Calculated properties

Formula  Symmetry  experiment  Theory  Remark  ΔH_f [eV per atom]
trigonal Ni2In3  No. 164  formation enthalpy = -104 kJ/mol (at 298 K)  DFT (PBEsol)  -  -0.22
WMoS4  P-6m2  -  r²SCAN+rVV10  -  -1.01
tetragonal Fe4Co3Ni  No. 123  -  MACE-MPA-0 (machine-learned potential)  -  -0.02
Cd3Sn3SSe5  P3m1  -  SevenNet-l3i5+D3(BJ) (machine-learned potential)  -  -0.39
tetragonal Ca2TeSe  No. 129  -  DFT (PBEsol)  -  -1.82
trigonal MgGe2HfO5  No. 156  -  optB88-vdW  doubtful: it includes the strain energy of another functional's geometry  -2.20
monoclinic NiAuAg6In4  No. 8  -  DFT-LDA  -  -0.05
tetragonal Re2Al  No. 139  -  DFT (PBE)  doubtful: it includes the strain energy of another functional's geometry  -0.23
ZnSiO3  R32  ZnSiO3 (phase not stated): formation enthalpy = -1260 kJ/mol, or -2.612 eV/atom (298 K)  MACE-MPA-0 (machine-learned potential)  -  -2.16
rhombohedral GaAl7  No. 166  -  PET-OMAD-S (machine-learned potential)  -  0.01
orthorhombic Pb2HfTiO6  No. 25  -  DFT (r2SCAN)  doubtful: it includes the strain energy of another functional's geometry  -2.73
tetragonal Ag2ZnSiSe4  No. 82  -  optB88-vdW  -  -0.36
monoclinic Ge3C  No. 12  -  DFT (PBE)  -  0.43
monoclinic ZrTiSi2  No. 10  -  optB86b-vdW  -  -0.56
Ba2TiSnO6  Fm-3m  -  DFT (PBEsol)  -  -2.75
orthorhombic HoTiFe8Co3  No. 44  -  DFT (PBE)  -  -0.11